First-principles data

We ran GGA-PBE on the (11-20) surface of HgZnSeTe [#160] (film thickness 6.6 Å) and found that its electron affinity (EA) is 4.2 eV.

We ran r²SCAN+rVV10 on the (10-10) surface of MgS [#186] (film thickness 10.5 Å) and found that its valence band maximum below the vacuum level is 4.5 eV.

In experiments on CsI (Pm-3m), the volume is 47.62 Å³/atom (diffraction). When CsCl-type CsI [#221] is calculated with GGA-PBE, the V/N is 51 Å3/atom.

When Co<sub>3</sub>Pt<sub>2</sub>Cu<sub>3</sub> [#115] is calculated with WC, the electronic DOS in a window of about ±0.4 eV centered on the Fermi energy is 1.038 states/eV per atom, the spin polarisation of the electronic states near the Fermi level is -64.71 % and the largest on-site spin moment is 1.874 Bohr magnetons.

When a neutral Hf monovacancy (VHf) (site 1 of 3) in Hf<sub>5</sub>ZrC<sub>6</sub> [#12] (supercell size: 24 atoms) is calculated with optB88-vdW, the electronic DOS in a window of about ±0.4 eV centered on the Fermi energy is 0.324 states/eV per atom.

When Ag<sub>5</sub>Cl<sub>3</sub>IBr [#44] is calculated with GGA-PBE, the harmonic average of the effective mass of holes over crystal directions is 0.652 m0.

Experiment gives LiF (Fm-3m) an ionisation energy of 12 eV (photoemission threshold, Eg + Ea). We ran GGA-PBEsol on the (110) surface of griceite (LiF) (film thickness 9.9 Å) and found that its valence band maximum below the vacuum level is 7.2 eV.

We ran DFT-LDA on the (11-20) surface of Ti<sub>2</sub>ZrCN<sub>2</sub> [#156] (film thickness 9.3 Å) (remark: doubtful: it includes the strain energy of another functional's geometry) and found that its surface formation energy is 3.4 J m-2.

When the (110) surface of zinc-blende BP [F-43m] (6.4 Å film) is calculated with LDA (VWN) (remark: doubtful: it includes the strain energy of another functional's geometry), the surface formation energy is 2.4 J m-2.

When a Bi-for-Ge substitution (BiGe) (next to 1 Ge and 3 Si) in GeSi<sub>2</sub> [#2] (1-in-8 replacement) is calculated with r2SCAN meta-GGA, the a-axis lattice constant is 3.933 Å, the lattice constant b is 6.813 Å, the c-axis lattice parameter is 10.36 Å, the avg. dopant–NN distance (4 neighbors) is 2.643 Å and the relative change in volume per atom is 2.560 %.

We ran vdW-DF on a Fe-for-Nb substitution (FeNb) in WNbS<sub>3</sub>Te [#156] (1-in-4 replacement) (remark: doubtful: it includes the strain energy of another functional's geometry) and found that its substitution energy E<sub>sub</sub> is 0.8 eV.

We ran vdW-DF on a 2D slab of 3R-WS<sub>2</sub> (4-layer) and found that its harmonic average of the effective mass of holes over crystal directions is 0.804 m0.

When the (100) surface of ordered Hf<sub>0.75</sub>Zr<sub>0.25</sub>N [#44] (film thickness 6.3 Å) is calculated with GGA-PBE, the ⟨d<sub>NN</sub>⟩ is 2.142 Å, the film thickness (nucleus to nucleus) is 4.721 Å and the closest atom–atom distance is 2.063 Å.

We ran r2SCAN meta-GGA on the (010) surface of C54 TiGe2 [Fddd] (6.4 Å film) and found that its ⟨d<sub>NN</sub>⟩ is 2.601 Å, its film thickness (nucleus to nucleus) is 5.459 Å and its closest atom–atom distance is 2.538 Å.

When a sheet of ZrSSe [P3m1] (3 layers) is calculated with HSE06@PBE (remark: doubtful: differences from other cells or methods may come from unequal k-meshes, smearings or other settings), the calculated min. direct gap is 2.193 eV.

We ran DFT-LDA on ordered BeBr<sub>0.5</sub>Cl<sub>1.5</sub> [#8] and found that its harmonic average of the effective mass of holes over crystal directions is 3.426 m0.

In experiments on GeSe (orthorhombic layered, Pnma), the ionisation energy is 5.48 eV (XPS). When a 2D slab of orthorhombic GeSe (4-layer) is calculated with rev-vdW-DF2, the valence band maximum below the vacuum level is 4.7 eV.

When Re<sub>2</sub>CrMoO<sub>12</sub> [#139] is calculated with GGA-PBEsol, the bulk modulus B<sub>0</sub> is 231 GPa.

We ran HSE06 hybrid DFT on F at a substitutional site (FC) in a sheet of C (1-in-32 replacement) and found that its calculated max. energy gap near E<sub>F</sub> is 0.445 eV and its calculated ε(lowest unoccupied) − ε(highest occupied) is 0.000 eV.

When the (110) surface of Fe2CoMn [P4/mmm] (3.9 Å film) is calculated with GGA-PBEsol, the work function Φ is 4.9 eV.

We ran GGA-PBEsol on the (100) surface of TiPtGe<sub>2</sub> [#31] (film thickness 5.5 Å) and found that its electronic DOS in a window of about ±0.2 eV centered on the Fermi energy is 0.642 states/eV per atom.

We ran HSE06@PBE on the (110) surface of ordered KCl<sub>0.5</sub>Br<sub>0.5</sub> [#123] (film thickness 13.1 Å) and found that its electron affinity (EA) is 1.3 eV.

When the (11-20) surface of HfZrC2 [R-3m] (4.9 Å film) is calculated with GGA-PBEsol, the work function Φ is 3.6 eV.

When a 2D slab of Zr<sub>8</sub>N<sub>8</sub>Cl<sub>6</sub>IBr is calculated with GGA-PBE (remark: doubtful), the valence band maximum below the vacuum level is 6.6 eV.

When Sc<sub>3</sub>InGa<sub>2</sub>N<sub>6</sub> [#12] is calculated with GGA-PBEsol, the ρ is 6.054 g/cm3, the ⟨d<sub>NN</sub>⟩ is 2.168 Å, the a-axis lattice constant is 5.470 Å, the lattice constant b is 9.478 Å, the c-axis lattice parameter is 5.327 Å and the angle β between the conventional lattice vectors a and c is 110.0 degrees.

When a neutral Sn interstitial in TiSnS3Se [P3m1] (24-atom cell, from the pure elements) is calculated with DFT-LDA (remark: doubtful: it includes the strain energy of another functional's geometry), the energy of formation is 0.3 eV.

When Mg2PCl [P-6m2] is calculated with MACE-MPA-0 (machine-learned potential), the C44 is 27.13 GPa, the Voigt-Reuss-Hill Poisson ratio ν<sub>VRH</sub> is 0.366, the longitudinal sound velocity v<sub>l</sub> (polycrystalline) is 5.912 km s⁻¹, the speed of sound (shear waves, polycrystal) is 2.715 km s⁻¹ and the elastic-constant Debye temperature T<sub>D</sub> is 321.1 K.

We ran AM05 on a (10-10) film of GaP (about 10 Å thick, with N for the outermost P) and found that its valence band maximum below the vacuum level is 4.9 eV.

When a 2D slab of HfSSe [#156] (4-layer) is calculated with PBE+rVV10L, the valence band maximum below the vacuum level is 5.7 eV.

When the (11-20) surface of N-phase NaNbO<sub>3</sub> (film thickness 11.0 Å) is calculated with BLYP, the valence band maximum below the vacuum level is 6.2 eV.

We ran GGA-PBEsol on the (10-10) surface of MnBi [#194] (film thickness 11.0 Å) and found that its surface formation energy is 0.8 J m-2.

When the (100) surface of CuZnAl4 [I422] (12.2 Å film) is calculated with GGA-PBEsol, the ⟨d<sub>NN</sub>⟩ is 2.511 Å, the film thickness (nucleus to nucleus) is 10.71 Å and the closest atom–atom distance is 2.432 Å.